DFT results

formula; symmetry; case; method; remark; result; lab value
monoclinic Au1 S3 Sc1 Sr1; P21/m, monoclinic; -; DFT-r2SCAN; -; "rms displacement at 298 K (Sc, a) 0.089 Å; rms displacement at 298 K (Sc, b) 0.083 Å; rms displacement at 298 K (Sc, c) 0.104 Å; rms displacement at 298 K (S, a) 0.094 Å; rms displacement at 298 K (S, b) 0.084 Å; rms displacement at 298 K (S, c) 0.108 Å"; -
trigonal Ga2 Mg2 Se5; P-3m1, trigonal; holes in the valence band; r2SCAN + SOC; The undoped crystal's own electrons and holes change the coefficient by 10 μV/K or more up to 10¹⁸ per cm³ at 900 K, and the second set's often at heavier doping and lower temperature too. Those values hang on the gap, and on giving electrons and holes the same relaxation time. r2SCAN usually makes a gap too narrow. HSE06 gives these bands a gap of 1.24 eV; highest power factor over relaxation time (with a coefficient of at least 100 microvolt per K, 300 K) 2.5 ×10¹⁰ W/(m K² s); -
D022 NbPd3; -; -; DFT-r2SCAN; -; volume 15.3 Å³/atom; volume = 15.01 Å³/atom (diffraction)
Li2GaAlSe4; I-4; at 600 K; DFT-r2SCAN; -; "lattice thermal conductivity (a) 3.9 W/(m K); lattice thermal conductivity (b) 3.9 W/(m K); lattice thermal conductivity (c) 5.5 W/(m K)"; -
orthorhombic calcium tellurate; Pbcn, orthorhombic; -; DFT-r2SCAN; -; volume 13.8 Å³/atom; CaTeO4 (Pna21): volume = 16.87 Å³/atom (293 K, diffraction)
BaAl2O(BO3)2; R32; electrons; HSE06 + SOC; -; "highest power factor over relaxation time (300 K) 3.1 ×10¹⁰ W/(m K² s); highest power factor over relaxation time (600 K) 8.5 ×10¹⁰ W/(m K² s); highest power factor over relaxation time (900 K) 15 ×10¹⁰ W/(m K² s)"; -
YbNbO4; C2/c; at 300 K; DFT-r2SCAN; -; "lattice thermal conductivity (a) 5.8 W/(m K); lattice thermal conductivity (b) 4.5 W/(m K); lattice thermal conductivity (c) 5.7 W/(m K)"; -
SrCF; C2/m; holes; r2SCAN + SOC; The holes are so heavy that they may hop rather than move in bands, which the calculation assumes; "Seebeck coefficient at 300 K (doping 1e+18 per cm³) 800 μV/K; Seebeck coefficient at 300 K (doping 1e+19 per cm³) 602 μV/K; Seebeck coefficient at 300 K (doping 1e+20 per cm³) 404 μV/K; Seebeck coefficient at 300 K (doping 1e+21 per cm³) 207 μV/K"; -